First-principles data

Cs2Al2Sn3O10 (space group C2/m) / r2SCAN meta-GGA / calculated smallest direct gap: 3.30 eV
Ca2NiTeO6 (space group P21/c) / r2SCAN+U / spin polarisation of the current along its most favourable direction: 0.0 % / largest altermagnetic splitting between spin-up and spin-down bands: 0.00 eV / mean altermagnetic spin-splitting energy ⟨ΔE⟩: 0.000 eV / energy of the lowest non-altermagnetic order relative to the lowest altermagnetic order: -0.3 meV per magnetic atom
NbCoGe (space group P63mc), no spin / r2SCAN meta-GGA / K_0: 181 GPa
Fe2Zn (space group Fd-3m, No. 227) / r2SCAN meta-GGA / density: 7.45 g/cc / E_compound − E_competing phases: 248 meV per atom / cohesion energy: 3.37 eV atom⁻¹ / total density of states (TDOS) at E_F: 0.74 per eV per atom
Ti2NiAs (space group R3m) / DFT (PBE) / G: 38 GPa / E: 103 GPa
CrAu4 (space group I4/m, No. 87) / r2SCAN meta-GGA / largest atom-resolved magnetic moment: 3.78 μB / μ_0M_s: 0.00 T / absolute value of the spin polarization at E_F: 0.0 % / energy of the lowest non-ferromagnetic order relative to the ferromagnetic state: -98 meV per magnetic atom [lab value: ordered moment = 3.2 μB (Au4X structure, for Cr, literature magnetic measurement)]
AgCrF5 (space group P2/m, No. 10) / r2SCAN+U / density: 4.29 g/cc / E_compound − E_competing phases: 32 meV per atom
perovskite-type MnSiO3 / r2SCAN+U / largest atom-resolved magnetic moment: 4.20 μB / μ_0M_s: 0.00 T / energy of the lowest non-ferromagnetic order relative to the ferromagnetic state: -22 meV per magnetic atom
Cu2ZnSiTe4 (space group I-4, No. 82) / DFT (PBE) / average volume per atom: 27.4 A^3/atom
GdW3(CN)N4 (space group Cm, No. 8) / r2SCAN meta-GGA / calculated band gap E_g: 0.00 eV
SrRhSi (space group P4/nmm, No. 129) / r2SCAN+rVV10 / E_f: -0.83 eV atom⁻¹
K4Cu3O6 (space group Cm) / r2SCAN meta-GGA / calculated band gap E_g: 0.34 eV